* Mg₂LuSbO₆ (R3, No. 146): HSE calculated band gap 5.25 eV
* Al₂TaPO₈ (Cmmm, No. 65), at 6 GPa: GGA-PBEsol calculated band gap 1.35 eV
* SrCaLa₂CoTe₂O₁₂ (R3, No. 146): HSE calculated band gap 3.95 eV
* InAlAsSb (Pmc21), on the lattice of InAlPSb: HSE calculated band gap 1.09 eV
* Al₄P₂AsSb (P3m1, No. 156): GGA-PBEsol calculated band gap 0.32 eV
* MnFeNi₄Ga₂ (P4/mmm, No. 123): DFT-LDA calculated band gap 0.00 eV
* Ba₂Ca₂SbBiSe (I4mm, No. 107): HSE calculated band gap 1.00 eV
* Ge₂N₂O (Cmc2₁, No. 36), +1.12% shear strain between [100] and [010]: rSCAN calculated band gap 3.46 eV
* trirutile zinc tantalate, +0.5% biaxial strain in the (100) plane: B3PW91 calculated band gap 4.69 eV; vs experimental value: unstrained ZnTa2O6 (Pbcn): band gap = 4.36 eV
* MnTe2 (Cmce), +1.6% biaxial strain in the (001) plane, other dimensions held: rev-vdW-DF2 calculated band gap 0.00 eV
* CrPt₆As (P4/mmm, No. 123): GGA-PBEsol calculated band gap 0.00 eV
* MgV₂O₅ (Cmcm, No. 63), +1.2% uniaxial strain along [001]: HSE calculated band gap 3.45 eV
* PtV₂S₆ (C2/m, No. 12), +2% uniaxial strain along [010], other dimensions held: HSE06+D3(BJ) calculated band gap 0.00 eV
* Cu₂HgSnTe₄ (I4̄2m, No. 121): HSE calculated band gap 0.36 eV
* Ti6AlPb (P-6m2): HSE calculated band gap 0.00 eV
* CI3F3Si (C2/m), at 3 GPa: HSE06+D3 calculated band gap 3.59 eV
* NaTbTe2 (R-3m): rMS-RPBEl (remark: doubtful: the cells may be in different spin or electronic states, so their differences needn't come from the stated change) calculated band gap 0.00 eV
* Cu2ZnPbS4 (Ama2), on the lattice of Cu2ZnGeS4: r²SCAN calculated band gap 0.00 eV
* CoPt₂Cu₂ (P3̄m1, No. 164), +2.4% uniaxial strain along [0001]: GGA-PBEsol calculated band gap 0.00 eV
* CdS (cadmium sulphide) (I4̄m2, No. 119), on the lattice of MnS: r²SCAN calculated band gap 1.88 eV; vs experimental value: unstrained CdS (P63mc): band gap = 2.42 eV
* V₃Cr₃Ge₂ (Pmm2, No. 25): r²SCAN calculated band gap 0.00 eV
* SnTiS₂Se₂ (P1̄, No. 2): HSE06+D3(BJ) calculated band gap 0.00 eV
* TeSO4 (C2/c), at 4 GPa: HSE06+D3 calculated band gap 3.81 eV
* Al5InP2As4 (P3m1): DD-r2SCANH calculated band gap 1.61 eV
* PdNi₇Si₈ (Cm, No. 8), +2% biaxial strain in the (010) plane, other dimensions held: GGA-PBEsol calculated band gap 0.00 eV
* In₃Ga₄P₆As (R3m, No. 160), +2% biaxial strain in the (0001) plane: HSE calculated band gap 1.28 eV
* Lu₄CSeS (Imma, No. 74), on the lattice of Y4CSeS: GGA-PBEsol calculated band gap 0.00 eV
* Ni₃Sb₂ (Ibam, No. 72), -1% biaxial strain in the (001) plane: HISS calculated band gap 0.00 eV
* NaLi₂AcBi₂ (P3̄m1, No. 164): SCAN calculated band gap 0.40 eV
* Ca₄RuO₆ (R3̄c, No. 167): GGA-PBEsol calculated band gap 0.00 eV
* Hf₄N₃ (C2/m, No. 12), -2% biaxial strain in the (001) plane: HSE calculated band gap 0.00 eV
* Lu₃NbO₇ (Pnma, No. 62): HSE calculated band gap 4.42 eV; vs experimental value: Lu3NbO7 (alloy, Fm-3m): band gap = 3.8 eV (absorption edge in optical transmission)